Computed values

| crystal | symmetry | case | measured | method | remark | result |
|---|---|---|---|---|---|---|
| ZrTa3Fe7Co intermetallic | P3m1, No. 156 | double counting: fixed, bands: pbesol, kelvin: 600 | - | PBEsol+DMFT at 600 K with a fixed double counting | - | magnetic-ion PDOS normalized to the total DOS at the poorer DMFT gap edge (0 when the gap is absent or determined by a wide band) 0.00 % |
| Cs2HgSnTe4 (cesium mercury tin telluride) | I-42m, No. 121 | (211)-oriented surface | - | r2SCAN+rVV10 | - | γ_surf 0.32 J m-2 |
| LaOs3O9 | P-3c1 | - | - | HSE06 | - | calculated lowest direct bandgap 1.99 eV; density ρ 8.55 g/cm3; signed distance to the hull of all other phases (positive above) 39 meV/atom |
| CuFeHf2O6 (copper iron hafnium oxide) | Pc, No. 7 | - | - | r2SCAN+U | - | volume per atom 12.0 Å³/atom |
| FeO (iron oxide) | P4_2/mmc, No. 131 | - | FeO (R-3m): volume = 10.05 Å³/atom (10 K, diffraction) | r2SCAN+U | - | volume per atom 12.2 Å³/atom |
| Be2N | P-3m1 | - | - | PBEsol | - | formation energy -0.49 eV per atom |
| Li2RuVO6 | Pc | - | - | r2SCAN | - | net spin moment 0.00 μB/atom |
| Cu2MgCdO4 (copper magnesium cadmium oxide) | C2/m, No. 12 | - | - | r2SCAN | - | bulk modulus B_0 137 GPa |
| NiPt intermetallic | Pmma, No. 51 | (201)-oriented surface | - | r2SCAN | - | γ_surf 2.06 J m-2 |
| NbV2O6 (niobium vanadium oxide) | P2_12_12, No. 18 | - | - | r2SCAN+U | - | calculated band gap 0.54 eV |
| AgAlTi2O6 (silver aluminum titanium oxide) | C2/m, No. 12 | - | - | r2SCAN | - | density ρ 5.02 g/cm3; signed distance to the hull of all other phases (positive above) 31 meV/atom; E_coh 6.13 eV per atom |
| Ti3Si7 (titanium silicide) | Cmcm, No. 63 | - | - | r2SCAN | - | calculated band gap 0.00 eV |
| AlTiTaN4 | Pnma | - | - | r2SCAN | - | density ρ 6.78 g/cm3; signed distance to the hull of all other phases (positive above) 148 meV/atom; E_coh 6.43 eV per atom |
| ScTi3N5 | C2/m | - | - | r2SCAN | - | volume per atom 10.2 Å³/atom |
| YCu4Al intermetallic | F-43m, No. 216 | - | - | r2SCAN | - | net spin moment 0.00 μB/atom |
| Cr2SiOSe4 | P3m1, No. 156 | - | - | r2SCAN+rVV10 | the magnetic order is undecided | net spin moment 0.23 μB/atom |